Calculated properties

Within B3LYP, perovskite barium tin oxide is found to have a static dielectric constant ε$_0$ of 21. Measurements on BaSnO3 (Pm-3m) find a static permittivity of 18 (cubic perovskite). Within HSEsol, wurtzite zinc sulphide is found to have a static dielectric constant ε$_0$ of 8. Experiment gives ZnS (cubic, F-43m) a static permittivity of 8.32. paraelectric antimony sulfide iodide was studied in PBE+D3, where its static dielectric constant ε$_0$ equals 56. Experimentally, SbSI (phase not stated) has a static permittivity of 2200 (273 K). rhombohedral B4C (R-3m) was studied in B3LYP, where its static dielectric constant ε$_0$ equals 8. Measurements on it find a static permittivity of 10 (rhombohedral). columbite-type calcium metaniobate was studied in RPBE, where its static dielectric constant ε$_0$ equals 24. In experiments on it, the static permittivity is 22.8 (298 K, component 11, at 5-500 kHz). CdI2-type cobalt bromide was studied in PBE0, where its static dielectric constant ε$_0$ equals 5. cristobalite-type boron phosphate was studied in DFT-LDA, where its static dielectric constant ε$_0$ equals 5. perovskite barium zirconium sulfide (Pnma) was studied in r2SCAN+D3, where its static dielectric constant ε$_0$ equals 62. Experimentally, it has a static permittivity of 80 (distorted perovskite (GdFeO3 type), single crystal, impedance spectroscopy). NaBa$_4$Sb$_3$O$_{12}$ (Im$\bar{3}$m) was studied in RPBE, where its static dielectric constant ε$_0$ equals 45. In experiments on it, the static permittivity is 14.8 (cubic, at 1 MHz). Within B3LYP, STGS (P321) is found to have a static dielectric constant ε$_0$ of 13. When it is measured, the static permittivity is 11.8 (langasite type, single crystal, along a, 298 K). orthorhombic gadolinium scandate was studied in PBE+D3, where its static dielectric constant ε$_0$ equals 29. Measurements on it find a static permittivity of 23.8 (capacitance at room temperature). Within r2SCAN+D4, with HSE06's ε∞, nickel(II) oxide (Fm$\bar{3}$m) is found to have a static dielectric constant ε$_0$ of 12. In the lab, it shows a static permittivity of 12 (static limit from optical data, optical measurements). Within GGA-PBE, Li$_2$SO$_4$·H$_2$O (P2$_1$) is found to have a static dielectric constant ε$_0$ of 5. Measurements on Li2SO4·H2O (P21) find a static permittivity of 5.6 (298 K, component eps11). zincospiroffite (Zn$_2$Te$_3$O$_8$) was studied in r²SCAN, where its static dielectric constant ε$_0$ equals 17. Experiment gives it a static permittivity of 16.2 (polycrystal, microwave measurement). calcium gallate (Pna2$_1$) was studied in HSEsol, where its static dielectric constant ε$_0$ equals 11. Experiment gives CaGa2O4 (phase not stated) a static permittivity of 10.6 (ceramic, microwave frequency, sintered at 1275 C). Within r2SCAN, with HSE06's ε∞, CaCuP2O7 (P21/c) is found to have a static dielectric constant ε$_0$ of 8. Measurements on it find a static permittivity of 7.33 (ceramic, at microwave frequency). GdAlO3 perovskite (Pnma) was studied in BLYP, where its static dielectric constant ε$_0$ equals 23. Measurements on it find a static permittivity of 18 (perovskite, ceramic, at microwave frequency). α-dibismuth trimolybdenum dodecaoxide was studied in r2SCAN+rVV10, where its static dielectric constant ε$_0$ equals 26. As measured, Bi2Mo3O12 (P21/c) has a static permittivity of 19 (ceramic, at microwave frequency). Within revPBE+D3, aragonite calcium carbonate is found to have a static dielectric constant ε$_0$ of 11. In experiments on it, the static permittivity is 8.67 (aragonite, at 1 MHz). Within GGA-PBE, CsCl-type CsBr (Pm-3m) is found to have a static dielectric constant ε$_0$ of 10. In the lab, it shows a static permittivity of 6.39 (low temperature). weissbergite (thallium antimony sulfide) (P$\bar{1}$) was studied in HSEsol, where its static dielectric constant ε$_0$ equals 60. In experiments on TlSbS2 (P-1), the static permittivity is 11.891 (300 K). Within r2SCANh, scheelite-type CaMoO4 (I41/a) is found to have a static dielectric constant ε$_0$ of 11. Experiment gives it a static permittivity of 10.79. Within HSE06+D3, beryllonite (sodium beryllium phosphate) (P2$_1$/c) is found to have a static dielectric constant ε$_0$ of 6. Mn4Nb2O9 (P-3c1) was studied in r2SCAN+U, with HSE06's ε∞, where its static dielectric constant ε$_0$ equals 18. In the lab, it shows a static permittivity of 16 (at microwave frequency).